DFT (r2SCAN) gives the (100) surface of CaBeTiPb2 (P4/nmm) (thickness t = 4.5 Å) an E_vac − EF of 3.80 eV. PET-OMat-S (machine-learned potential) predicts that HfZrTi4V2Si8 (Cmmm) has an average volume per atom of 15.1 Å³ per atom. DFT (PBEsol) predicts that the (001) surface of potassium iodide (Fm-3m) (thickness t = 14.0 Å) has a mean nearest-neighbour (NN) spacing of 3.479 angstrom, a film thickness (nucleus to nucleus) of 10.58 angstrom and a shortest interatomic distance d_min of 3.460 angstrom. DFT (r2SCAN) gives Ba replacing La in LaIrSi3 (I4mm) (1 in every 5 substituted) a density of states N(E) averaged over approximately EF ± 0.4 eV of 0.289 states/eV per atom. MACE-MPA-0 (machine-learned potential) predicts that a neutral missing O atom (site 4 of 4) in HfZr2TiO8 (Cmm2) (24-atom host supercell, chemical potentials taken from the elemental phases) has a formation energy of 5.55 eV. HSE06@PBE gives the (010) surface of YIn2GaN4 (Cm) (5.4 Å film) a calculated band gap Eg of 1.50 eV. DFT (PBEsol) predicts that Cd replacing Ga (site 3 of 3) in ordered Ga0.5Al0.5As (P3m1) (1 in every 9 substituted) has a substitution energy E_sub of 1.10 eV. PBE+D3(BJ) predicts that Br replacing Se (site 4 of 4) in Pt3S2Se4 (P3m1) (dopant: Br, 25%) has a lattice constant a of 3.705 angstrom, a unit cell dimension c of 14.90 angstrom, a doped-site bond distance d_avg, averaged over the 3 nearest neighbours of 2.674 angstrom and a relative change in mean atomic volume of 4.284 %. hybrid DFT (HSE06) gives the (110) surface of Pb4CdTe5 (I4/m) (thickness t = 14.2 Å) a valence band maximum below the vacuum level of 4.86 eV. optB88-vdW predicts that the (10-10) surface of δ′-niobium(III) nitride (thickness t = 10.3 Å) has an E_vac − EF of 3.77 eV. As measured, NbN (phase not stated) has a work function of 3.92 eV. DFT (PBE) predicts that a 2D slab of ordered Hf0.5Zr0.5S2 (P2/m) (layer count 2) has a valence band maximum below the vacuum level of 6.44 eV. DFT (PBEsol) predicts that Sc replacing Ti in TiSiC2 (P63mc) (1 in every 8 substituted) (remark: doubtful: the moment doesn't fit the electron count, so bands are partly filled on this k-mesh) has a total magnetization of the cell of 0.892 μ_B and a largest local spin magnetic moment μ_spin of 0.103 μ_B. DFT (PBE) predicts that a film, in (110) orientation, of gallium(III) antimonide (thickness of about 9 Å, with substitution of the outermost Sb by P) has a valence band maximum below the vacuum level of 4.86 eV. rVV10 gives a 2D slab of α-germanium(II) sulfide (layer count 3) a valence band maximum below the vacuum level of 5.12 eV. Experiment gives GeS (orthorhombic (GeS-type, Pnma)) an ionisation energy of 5.7 eV (photoemission). AM05 predicts that the (110) surface of B2 nickel monoaluminide (thickness t = 4.0 Å) has an E_vac − EF of 4.57 eV. When it is measured, the work function is 4.8 eV (single crystal, (110) face). DFT (PBEsol) gives ordered W0.5Mo0.5O3 (P4cc) (remark: doubtful) a hole effective mass (harmonic mean over directions) of 1.815 m0. PBE+D3(BJ) gives a 2D slab of MnBiSbTe4 (R3m) (1 monolayer) a cleaving energy of 0.46 J m-2. RPBE predicts that the (10-10) surface of CrFe2 (P-3m1) (13.7 Å film) (remark: doubtful) has an E_vac − EF of 4.28 eV. DFT (r2SCAN) predicts that the (0001) surface of beta-trisilicon tetranitride (thickness t = 7.3 Å) has an electron affinity χ of 3.71 eV. Experiment gives Si3N4 (amorphous) an electron affinity of 2.1 eV. DFT (PBEsol) predicts that Ga replacing Si (next to 6 Mn and 3 Nb) in NbMnSi (P-62m) (dopant: Ga, 11.1%) has a lattice constant a of 6.384 angstrom, a unit cell dimension c of 3.437 angstrom, a doped-site bond distance d_avg, averaged over the 9 nearest neighbours of 2.489 angstrom and a relative change in mean atomic volume of 0.616 %. DFT (PBE) predicts that CoZn4O5 (Immm) has an average volume per atom of 10.1 Å³ per atom. RPBE gives Ti2MnCo (P4/mmm) a net magnetization of 0.04 μB/atom. RPBE gives a (0001) film of WSi2 (about 9 Å thick, with Cu for the outermost Si) a calculated band gap Eg of 0.00 eV. MACE-MPA-0 (machine-learned potential) predicts that CuZnO2 (P3m1) has a single-crystal elastic constant C44 of 20.51 GPa.